| Formula | Space group | System | Theory | Remark | Calculated band gap [eV] | expt. |
|---|---|---|---|---|---|---|
| silicon diselenide (SiSe2) | C222_1, No. 20 | - | GW (G0W0 from PBEsol) | - | 3.00 | SiSe2 (phase not stated): band gap = 2.4 eV |
| Mo3Ta | P2/m, No. 10 | - | SCAN | - | 0.00 | - |
| AlGa6La | P4/mmm, No. 123 | - | HISS | - | 0.00 | - |
| GaGeO3 | P-31m, No. 162 | - | AM05 | - | 2.30 | - |
| B2IrTi2 | P4/mbm, No. 127 | - | HSE06 hybrid DFT | - | 0.00 | - |
| Au2Mg2Y | I4/mmm, No. 139 | - | MS0 | - | 0.00 | - |
| C4Fe4LaSr3 | I4mm, No. 107 | lattice fixed to that of Ca3LaFe4C4 | HSE06 hybrid DFT | - | 0.00 | - |
| C2NaS2 | C2/m, No. 12 | - | r2SCAN meta-GGA | - | 1.39 | - |
| HgIn4P4S | R3m, No. 160 | - | DFT (PBEsol) | - | 0.32 | - |
| AsNbP2Ta2 | Cc, No. 9 | - | DFT-LDA | - | 0.00 | - |
| titanium disulfide (TiS2) | Pca2_1, No. 29 | - | HSE06 hybrid DFT | - | 1.06 | TiS2 (CdI2 type, P-3m1): band gap = 0.3 eV (single crystal) |
| N4NbTa2Ti | Pmm2, No. 25 | - | r2SCAN meta-GGA | - | 0.00 | - |
| GeMgO6Sc2 | P-3m1, No. 164 | (0001) plane strained biaxially by +1.6%, remaining dimensions unchanged | M05-2X | - | 3.23 | - |
| CdIn2O6Zn2 | R3m, No. 160 | (11-20) biaxial strain, ε = +1.5% | r2SCAN+D3(BJ)-ATM | - | 0.78 | - |
| GaAlPSb | P-4m2 | - | HSE06 hybrid DFT | - | 1.05 | - |
| AlCoCuTa | F-43m, No. 216 | - | DFT (PBEsol) | doubtful: the gap is so narrow that the bands may be crossed or inverted | 0.03 | - |
| GeO5Sb2 | Cmc2_1, No. 36 | - | SG4 | - | 2.24 | - |
| Cs2F6KLa | Fm-3m, No. 225 | - | SCAN | - | 6.76 | - |
| GeHfO8Pb2 | Immm, No. 71 | - | HSE06 hybrid DFT | - | 1.85 | - |
| Au4LaSn | P6/mmm, No. 191 | - | HSE06 hybrid DFT | - | 0.00 | - |
| CaO6Sc2Zr | R3, No. 146 | applied [11-20]–[0001] shear of +2.4% | HSE06 hybrid DFT | - | 6.10 | - |
| ordered In0.4Ga0.4Al0.2As | Imm2, No. 44 | lattice fixed to that of In2Ga2AlP5 | DFT (PBEsol) | - | 0.68 | - |
| N6NbZr5 | P4/mmm, No. 123 | - | HSE06 hybrid DFT | - | 0.00 | - |
| Al2AsSbO8 | Cmmm | - | HSE06 hybrid DFT | - | 3.80 | - |
| LiPbRhZr | F-43m, No. 216 | - | MS2 | - | 1.27 | - |
| B2LuO6Sc | R-3, No. 148 | - | TM | - | 4.59 | - |
| MgZnSe2 | P-4m2 | +1.5% biaxial strain in the (001) plane | mBEEF | - | 2.54 | - |
| ordered Ga0.4Al0.6N | I4/mmm, No. 139 | applied [110]–[001] shear of +1.2% | HSE06 hybrid DFT | - | 3.38 | Ga0.4Al0.6N (alloy, wurtzite, P63mc): band gap = 4.72 eV (film, 295 K, optical transmission) |
| CuSe | Pmmn | - | DFT-LDA | - | 0.00 | - |
| MgN2Zr | R-3m, No. 166 | (0001) biaxial strain, ε = -1% | HSE06 hybrid DFT | - | 1.95 | - |
| Al7As2Sb5 | R3m, No. 160 | uniaxial [11-20] strain of -2% | rVV10 | - | 0.22 | - |
| AlGaLu3N5 | I4mm, No. 107 | - | DD-r2SCANH | - | 1.06 | - |